{"compound": "LaYAl2O6", "space_group": "P4/mmm, tetragonal", "method": "SevenNet-0 (machine-learned potential)", "atomic volume [Å^3/atom]": 11}
{"compound": "HfW2N3", "space_group": "P2/m, monoclinic", "system": "at 5 gigapascals", "method": "DFT (PBEsol)", "atomic volume [Å^3/atom]": 10}
{"compound": "ZrMoN2", "space_group": "R-3m, rhombohedral", "method": "PW91", "atomic volume [Å^3/atom]": 11}
{"compound": "O3-lithium cobaltate", "system": "+1.5% uniaxial deformation along [0001]", "method": "SevenNet-0 (machine-learned potential)", "atomic volume [Å^3/atom]": 8, "observed": "unstrained LiCoO2 (R-3m): volume = 8.06 Å³/atom (diffraction)"}
{"compound": "HfTaC2", "space_group": "R-3m, rhombohedral", "system": "+0.8% uniaxial deformation along [1-100]", "method": "PET-OMAD-S (machine-learned potential)", "atomic volume [Å^3/atom]": 12}
{"compound": "TaWSe4", "space_group": "P-6m2, hexagonal", "method": "rVV10", "atomic volume [Å^3/atom]": 22}
{"compound": "LuSc2N3", "space_group": "Immm", "method": "MACE-MPA-0 (machine-learned potential)", "atomic volume [Å^3/atom]": 12}
{"compound": "InAsS2", "space_group": "P-6m2, hexagonal", "method": "rVV10", "atomic volume [Å^3/atom]": 24}
{"compound": "YLuAl2O6", "space_group": "P-3m1, trigonal", "system": "+1% isotropic strain within the (10-10) plane", "method": "MACE-MPA-0 (machine-learned potential)", "atomic volume [Å^3/atom]": 12}
{"compound": "Al3PAs2", "space_group": "I-4m2", "system": "-2.25% uniaxial strain along [100]", "method": "PET-OMat-S (machine-learned potential)", "atomic volume [Å^3/atom]": 22}
{"compound": "zinc chromite", "space_group": "I4_1/amd, tetragonal", "method": "r2SCAN meta-GGA", "atomic volume [Å^3/atom]": 10, "observed": "ZnCr2O4 (Fd-3m): volume = 10.32 Å³/atom (298 K, diffraction)"}
{"compound": "ThFe2", "space_group": "Fd-3m, cubic", "system": "at 6 gigapascals", "method": "DFT (PBEsol)", "atomic volume [Å^3/atom]": 15, "observed": "ThFe2 (I4/mmm) at ambient pressure: volume = 26.69 Å³/atom (diffraction)"}
{"compound": "Sc2InAlO6", "space_group": "P-6m2, hexagonal", "method": "DFT (PBEsol)", "atomic volume [Å^3/atom]": 12}
{"compound": "Zr6TiGeO16", "space_group": "C2, monoclinic", "system": "-3.6% isotropic strain within the (001) plane", "method": "DFT (PBE)", "atomic volume [Å^3/atom]": 11}
{"compound": "PtSn3P2", "space_group": "P1, triclinic", "method": "DFT (PBEsol)", "atomic volume [Å^3/atom]": 23}
{"compound": "MgCu2O3", "space_group": "Imm2, orthorhombic", "method": "DFT (PBE)", "atomic volume [Å^3/atom]": 12, "observed": "MgCu2O3 (Pmmn): volume = 9.94 Å³/atom (diffraction)"}
{"compound": "sodium ferrite", "space_group": "C2/m, monoclinic", "system": "-0.5% isotropic strain within the (100) plane", "method": "SevenNet-0+D3(BJ) (machine-learned potential)", "atomic volume [Å^3/atom]": 11, "observed": "unstrained NaFeO2 (Pna21): volume = 13.60 Å³/atom (diffraction)"}
{"compound": "TiSSe", "space_group": "P-3m1, trigonal", "system": "-1% uniaxial deformation along [1-100]", "method": "GFN1-xTB (tight binding)", "remark": "doubtful: it relaxed to a cell whose proportions differ from the given one's by over 8%", "atomic volume [Å^3/atom]": 18}
{"compound": "LaScAl2O6", "space_group": "P-3m1, trigonal", "method": "DFT (PBE)", "atomic volume [Å^3/atom]": 12}
{"compound": "Sc2AlN3", "space_group": "Immm", "system": "+1% biaxial strain in the (001) plane", "method": "DFT (PBEsol)", "atomic volume [Å^3/atom]": 10}
{"compound": "ceria (cerium(IV) oxide)", "space_group": "Fm-3m, cubic", "method": "DFT (PBEsol)", "atomic volume [Å^3/atom]": 13, "observed": "volume = 13.19 Å³/atom (295 K, diffraction)"}
{"compound": "MnCoNi2", "space_group": "Pmmm, orthorhombic", "system": "-2% uniaxial deformation along [100]", "method": "DFT (PBEsol)", "atomic volume [Å^3/atom]": 11}
{"compound": "Cu2InAlO4", "space_group": "C2/m, monoclinic", "system": "-0.5% isotropic strain within the (010) plane", "method": "PET-OMat-S (machine-learned potential)", "atomic volume [Å^3/atom]": 12}
{"compound": "CoNi4Si10", "space_group": "R-3m", "system": "-2% uniaxial strain along [0001]", "method": "MACE-MPA-0 (machine-learned potential)", "atomic volume [Å^3/atom]": 13}